Ba2CuTlO5 (Tl-1201): calculated and measured properties

Lattice constant a. Calculations give 3.84 Å with GGA-PBE. Experiment gives 3.822 Å (Tl1201, oxygen-deficient), 3.86 Å (tetragonal) and 3.85 Å.

Volume. Calculations give 15.34 Å³/atom with r²SCAN, 15.98 Å³/atom with GGA-PBE and 16.11 Å³/atom with MACE-MPA-0 (machine-learned potential). Experiment gives 15.71 Å³/atom (diffraction).

Lattice constant c. Calculations give 9.73 Å with GGA-PBE. Experiment gives 9.59 Å, 9.54 Å (1201) and 9.6 Å.